First-principles data

* BaCdGaGe2 (space group I-4m2, #119): DFT-PBEsol ΔEf -0.37 eV per atom
* SrOs2O6 (space group P-31m, #162): HISS calculated Eg 0.00 eV
* Na2N3Br (space group P4/mbm, #127): PET-OMat-S (machine-learned potential) elastic tensor component C11 44.44 GPa, elastic tensor component C12 52.72 GPa, elastic tensor component C13 -18.28 GPa, elastic tensor component C33 93.58 GPa, elastic tensor component C44 -1.27 GPa
* scheelite LaNbO4: DFT (r2SCAN) mean atomic volume 14.2 Å³/atom [experiment: LaNbO4 (C2/c): volume 13.85 Å³/atom (diffraction)]
* D019 MoIr3, +2.4% biaxial strain in the (11-20) plane: hybrid DFT (HSE06) near-Fermi-level density of states (DOS, window half-width ≈ 0.2 eV) 0.445 states/eV per atom, E(ε) − E(0) 39.73 meV per atom, average of the two in-plane principal stresses (tension taken as positive) 17.88 GPa
* W8NbMo (space group P-1, #2): optB86b-vdW ΔEf -0.02 eV per atom
* ZrTaMo2 (space group Fm-3m, #225), on the lattice of ZrTaNb2: DFT (r2SCAN) intrinsic resistivity at 300 K 20.6 μΩ-cm
* CuC2N2Te2 (space group P-1, #2): HSE06+D3(BJ) B0 25 GPa
* anticotunnite Li2O, +0.5% uniaxial strain along [010]: rigid-ion Morse (force field) mean atomic volume 7.8 Å³/atom [experiment: unstrained Li2O (Fm-3m): volume 8.22 Å³/atom (diffraction)]
* trigonal Mg3As2: BEEF-vdW ΔEf -0.59 eV per atom [experiment: Mg3As2 (phase not stated): formation enthalpy -371.5 kJ/mol (298 K)]
* BaPt2Zn4 (space group I4/mmm): MACE-MPA-0 (machine-learned potential) B0 90 GPa
* VMoIr6 (space group Fm-3m, #225): DFT (LDA) mean atomic volume 13.7 Å³/atom